{"compound": "monoclinic Cs6RbS (cesium rubidium sulfide)", "space_group": "C2/c, no. 15", "method": "DFT-r2SCAN", "net magnetic moment μ [μB/atom]": 0.0}
{"compound": "trigonal ZrNb2C3 (zirconium niobium carbide)", "space_group": "P-3m1, no. 164", "method": "DFT-r2SCAN", "α²F-weighted log-average phonon energy from r2SCAN [meV]": 29.0, "λL (clean limit, r2SCAN) [nm]": 47, "r2SCAN superconducting coherence length in the clean limit [nm]": 64, "superconducting gap variation over the Fermi surface (r2SCAN) [%]": 21, "λ⟨ω²⟩ (r2SCAN) [meV²]": 1247}
{"compound": "tetragonal tungsten(VI) oxide", "space_group": "P4/nmm, no. 129", "method": "DFT-r2SCAN", "formation enthalpy [eV/atom]": -2.3, "experiment": "WO3 (P21/c): formation enthalpy = -842.9 kJ/mol"}
{"compound": "GdAuTe2", "space_group": "P-421m", "method": "DFT-r2SCAN", "formation enthalpy [eV/atom]": -1.0}
{"compound": "B2 FeCo", "system": "(210)-oriented surface", "method": "DFT-r2SCAN", "work function Φ [eV]": 4.3}
{"compound": "L12 Mn3Ge", "space_group": "Pm-3m", "method": "DFT-r2SCAN", "volume per atom [Å³/atom]": 14}
{"compound": "cubic Ho-Cu-In compound HoCu2In", "space_group": "Fm-3m, no. 225", "method": "anisotropic Eliashberg theory in r2SCAN", "Tc (anisotropic Eliashberg, r2SCAN) [K]": 0.0}
{"compound": "monoclinic InGa2AlO6 (indium gallium aluminum oxide)", "space_group": "C2/c, no. 15", "method": "DFT-HSE06", "lattice thermal conductivity along the a axis at 300 K from the Boltzmann transport equation with HSE06 [W/m·K]": 9.84, "lattice contribution to the thermal conductivity along b at 300 K (Boltzmann transport, HSE06 hybrid functional) [W/m·K]": 11.41, "lattice thermal conductivity along the c axis at 300 K (BTE, HSE06) [W/m·K]": 15.59, "κ-weighted median phonon MFP (HSE06, BTE, 300 K) [nm]": 109.5, "average isotopically pure lattice thermal conductivity at 300 K (BTE, HSE06) [W/m·K]": 12.41, "proportion of heat-carrying phonon scattering due to 4-phonon interactions at 300 K (Peierls-Boltzmann equation, HSE06 hybrid functional) [%]": 3.8}
{"compound": "Ruddlesden-Popper barium orthoplumbate", "space_group": "I4/mmm, no. 139", "method": "r2SCAN0", "formation enthalpy [eV/atom]": -2.2}
{"compound": "BaTa8O14", "space_group": "Pbam", "method": "DFT-r2SCAN", "net magnetic moment μ [μB/atom]": 0.0}
{"compound": "cubic Ra2Ge (radium germanide)", "space_group": "Fm-3m, no. 225", "system": "(211)-oriented surface", "method": "DFT-r2SCAN", "specific surface energy [J m-2]": 0.5}
{"compound": "orthorhombic CdBeS2 (cadmium beryllium sulfide)", "space_group": "Pna21, no. 33", "method": "HSE06, on the structure from r2SCAN", "ε∞ (HSE06)": 5.15}
{"compound": "Ba2N", "space_group": "R-3m", "method": "r2SCAN+rVV10", "current spin polarization P (majority minus minority) [%]": 0.00, "rms Fermi velocity [10⁵ m/s]": 3.01, "ωp,min over all directions [eV]": 0.74, "resistivity scaling figure of merit ρ0 × λ [10⁻¹⁶ Ω m²]": 36.7, "product of bulk resistivity and mean free path along the most favourable axis [10⁻¹⁶ Ω m²]": 26.4, "worst-axis ρλ product [10⁻¹⁶ Ω m²]": 164.2}
{"compound": "Hf3GeN2", "space_group": "P63/mmc", "method": "DFT-r2SCAN", "shear modulus of elasticity [GPa]": 112, "Young's modulus [GPa]": 284}
{"compound": "rhombohedral Hg1 S1 Te1 Zn1", "space_group": "R3m, no. 160", "method": "Boltzmann equation in r2SCAN", "relative coherence contribution to the lattice thermal conductivity at 300 K (BTE, r2SCAN) [%]": 2.89, "average phonon linewidth-to-frequency ratio at 300 K from the Boltzmann transport equation with r2SCAN [%]": 4.15}
{"compound": "monoclinic K1 P2 S6 Sb1", "space_group": "P21, no. 4", "method": "DFT-r2SCAN", "theoretical density [g/cc]": 2.69, "energy above the lowest-energy combination of other phases [meV per atom]": -25, "cohesive energy per atom [eV/atom]": 3.37}
{"compound": "rhombohedral Mn2FeCr3O8 (manganese iron chromium oxide)", "space_group": "R-3m, no. 166", "method": "r2SCAN+U", "shear modulus of elasticity [GPa]": 65, "Young's modulus [GPa]": 173}
{"compound": "orthorhombic Ba-Pd-Sn compound BaPd2Sn", "space_group": "Pmmn, no. 59", "method": "DFT-PBEsol", "B0 [GPa]": 53}
{"compound": "tetragonal NdNiRuGe2 (neodymium nickel ruthenium germanide)", "space_group": "P4/nmm, no. 129", "method": "DFT-r2SCAN", "theoretical density [g/cc]": 8.64, "energy above the lowest-energy combination of other phases [meV per atom]": 21, "DOS(EF) [per eV per atom]": 0.59}
{"compound": "orthorhombic Cu2 S2 Se1 Si1", "space_group": "Imm2, no. 44", "system": "(010)-oriented surface", "method": "DFT-r2SCAN", "specific surface energy [J m-2]": 0.4}
{"compound": "cubic In7AlAs8 (indium aluminum arsenide)", "space_group": "F-43m, no. 216", "method": "phonons at Γ and the response to a field (r2SCAN+rVV10)", "static dielectric constant used in AMSET": 14.7, "effective polar optical phonon energy [meV]": 29}
{"compound": "triclinic Sb1 Se3 Te1", "space_group": "P-1, no. 2", "method": "vdW-DF-cx", "volume per atom [Å³/atom]": 27}
{"compound": "CuHg2AlTe4", "space_group": "I-4", "system": "temperature: 300, bands: hse06, carriers: electrons, doping: 19", "method": "phonons at Γ and the response to a field (r2SCAN+rVV10)", "static dielectric constant used in AMSET": 16.9, "effective polar optical phonon energy [meV]": 12}
{"compound": "rhombohedral In3Se2 (indium selenide)", "space_group": "R-3m, no. 166", "method": "r2SCAN+rVV10", "B0 [GPa]": 41}